Crystal & Space group & System & Functional & Result & lab value \\
\hline
tetragonal Ba2 Bi1 O6 Ta1 & No. 87 & - & DFT (LDA) & frequency of the lowest Γ-point optical mode (negative values denote imaginary frequencies) -36.69 1/cm & - \\
monoclinic Ga3 N6 Sc2 Y1 & No. 5 & biaxially strained by +1% in the (010) plane & PET-OMat-S+D3(BJ) (machine-learned potential) & E$_{strain}$ 2.758 meV/atom; mean in-plane stress (negative in compression) 3.959 GPa & - \\
Al2B3N3P2 & Cm & - & DFT-r2SCAN & formation energy from the elements -0.68 eV per atom & - \\
NiS & Fm-3m & +1% biaxial strain in the (001) plane & CHGNet 0.3.0 (machine-learned potential) & volume 13.4 A^3/atom & unstrained NiS (R3m): volume 14.02 Å³/atom (diffraction) \\